Simulation summary

Q: What does LDA give for chalcopyrite lithium gallium telluride?
A: The volume is 28.3 Å³ per atom.

Q: What does vdW-DF-cx give for indium phosphide (pressure: 1 GPa)?
A: The volume is 25.7 Å³ per atom.
In the lab, InP (F-43m) at ambient pressure shows a volume of 25.41 Å³/atom (diffraction).

Q: What does PBEsol give for B2 AuZn (Pm-3m) (at 5 GPa)?
A: The volume is 14.8 Å³ per atom.
In experiments on AuZn (Pm-3m) at ambient pressure, the volume is 15.48 Å³/atom (diffraction).

Q: What does PBEsol give for NbTiCN (No. 156)?
A: The volume is 10.5 Å³ per atom.

Task: estimate the EAM (force field) result for Ti3W3Al2 (No. 155).
Answer: volume 17.4 Å³ per atom

Q: What does PET-OMAD-S (machine-learned potential) give for KI (Fm-3m) (at 2 GPa)?
A: The volume is 37.8 Å³ per atom.
When KI (Fm-3m) at ambient pressure is measured, the volume is 44.09 Å³/atom (diffraction).

Q: What does PBEsol give for 2H-SiC (P63mc) (-0.75% biaxial strain in the (10-10) plane)?
A: The volume is 10.2 Å³ per atom.
As measured, unstrained SiC (P63mc) has a volume of 10.34 Å³/atom (diffraction).

Task: estimate the GFN1-xTB (tight binding) result for InGa2As3 (I-4m2).
Answer: volume 24.5 Å³ per atom

Q: What does PBEsol give for InScN2 (R3m)?
A: The volume is 14.7 Å³ per atom.

Q: What does PBEsol give for cubic boron phosphide (+1% strain applied along the [111] axis)?
A: The volume is 11.7 Å³ per atom.
When unstrained BP (F-43m) is measured, the volume is 11.68 Å³/atom (diffraction).

Q: What does PBEsol give for NaCl-type lanthanum monosulfide (pressure: 0.5 GPa)?
A: The volume is 24.3 Å³ per atom.
Experiment gives LaS (Fm-3m) at ambient pressure a volume of 25.08 Å³/atom (diffraction).

Q: What does PET-OMat-S (machine-learned potential) give for barium orthogermanate (No. 139)?
A: The volume is 15.5 Å³ per atom.

Q: What does r2SCAN give for rock-salt titanium carbide (pressure: 6 GPa)?
A: The volume is 9.9 Å³ per atom.
As measured, TiC (Fm-3m) at ambient pressure has a volume of 10.13 Å³/atom (diffraction).

Q: What does PBEsol give for alpha-quartz silica?
A: The volume is 12.9 Å³ per atom.
As measured, SiO2 (P3121) has a volume of 12.55 Å³/atom (diffraction).

Task: estimate the PET-OMAD-S (machine-learned potential) result for rock-salt barium sulfide (-1% (001) biaxial strain).
Answer: volume 31.4 Å³ per atom
When unstrained BaS (Fm-3m) is measured, the volume is 32.58 Å³/atom (diffraction).

Task: estimate the PET-OMat-S (machine-learned potential) result for AuIn2 (No. 225).
Answer: volume 24.5 Å³ per atom
Experimentally, it has a volume of 22.91 Å³/atom (diffraction).